formula, symmetry, case, theory, remark, result, measured
CaC2N2S2, C2/c, "Y substituting for Ca, 25% Y", WC, doubtful, total spin magnetic moment of the cell 0.333 μB; highest spin moment of any atom 0.044 μB, -
La5RuTe4(001) surface, I4/m, film 12.8 angstroms in thickness, vdW-DF3-opt2, -, mean density of states in a window of roughly ±0.2 eV centred on EF 0.711 states/eV per atom, -
PuAs, Fm-3m, -, r²SCAN, -, mean density of states in a window of roughly ±0.2 eV centred on EF 1.840 states/eV per atom; avg. Fermi velocity vF 1.158 10⁵ m/s; near-EF spin polarization 97.57 %; highest spin moment of any atom 4.978 μB, ordered moment 0.67 μB (for Pu)
Co8Ta3W, P3m1, "neutral vacancy on the tantalum sublattice (V_Ta) (next to 12 Co, 3 Ta and 1 W), 36 atoms per supercell", r²SCAN, -, mean density of states in a window of roughly ±0.4 eV centred on EF 1.063 states/eV per atom; near-EF spin polarization -26.04 %; total spin magnetic moment of the cell 37.04 μB; highest spin moment of any atom 1.687 μB, -
ordered NiSi0.5Ge0.5, P21, -, PBEsol+DMFT, -, theoretical electronic band gap 0.00 eV, -
Ga2NbTa2(100) surface, P4/mbm, film 13.7 angstroms in thickness, WC, doubtful: it includes the strain energy of another functional's geometry, E_surf 2.92 J/m2, -
LaO6RuSb, P312, -, sX-LDA, -, highest spin moment of any atom 1.788 μB, -
Ta2Sn2S7Se, P3m1, "neutral Ta-on-Sn antisite (site 2 of 2), 48-atom cell, from the pure elements", rVV10, -, ΔEf -1.62 eV, -